Simulation summary

When CoFe (Pm-3m) is measured, the volume is 11.66 Å³/atom (diffraction). When CoFe in Cmmm is calculated with PET-OMat-S (machine-learned potential), the volume per atom is 11.4 Å^3/atom.
We ran EAM (force field) on PdNi in P-6m2 and found that its volume per atom is 13.3 Å^3/atom.
When HO₂Y in Pmn2₁ is calculated with MACE-MPA-0 (machine-learned potential), the volume per atom is 11.8 Å^3/atom.
When PbSnBi2 in P3m1 is calculated with PBE, the volume per atom is 38.6 Å^3/atom.
Measurements on WSi2 (I4/mmm) find a volume of 13.48 Å³/atom (diffraction). We ran MACE-MPA-0 (machine-learned potential) on tetragonal WSi2 in I4/mmm and found that its volume per atom is 13.5 Å^3/atom.
When Ba2FeNbO6 in Pmm2 is calculated with PBE (remark: not the ground state), the volume per atom is 13.7 Å^3/atom.
We ran PBEsol on BrCl₄ILi₆ in Cmmm and found that its volume per atom is 18.8 Å^3/atom.
Experimentally, Li5AlO4 (Pmmn) has a volume of 9.35 Å³/atom (diffraction). When β-pentalithium aluminate is calculated with r2SCAN, the volume per atom is 9.1 Å^3/atom.
In experiments on TiO2 (P42/mnm), the volume is 10.39 Å³/atom (diffraction). We ran PBEsol on titanium dioxide (TiO₂) in P3₂21 and found that its volume per atom is 19.7 Å^3/atom.
When Mg4Zn3O7 in C2/m is calculated with PBE, the volume per atom is 9.9 Å^3/atom.
When As₃Ga₄Sb in P4̄3m is calculated with CHGNet 0.3.0 (machine-learned potential), the volume per atom is 25.3 Å^3/atom.
When Al₂GaLi₃O₆ in C2/m is calculated with MACE-MPA-0 (machine-learned potential), the volume per atom is 8.6 Å^3/atom.
We ran GFN1-xTB (tight binding) on As₂Ga₃InP₂ in P1 and found that its volume per atom is 23.6 Å^3/atom.
We ran TPSS on B₄C₄LuY in P4/m and found that its volume per atom is 9.7 Å^3/atom.
When Cd₆Mg₂S₃Se₅ in Cm is calculated with LDA, the volume per atom is 25.3 Å^3/atom.
We ran PBEsol on Sc6Y3GaN10 in Amm2 and found that its volume per atom is 12.1 Å^3/atom.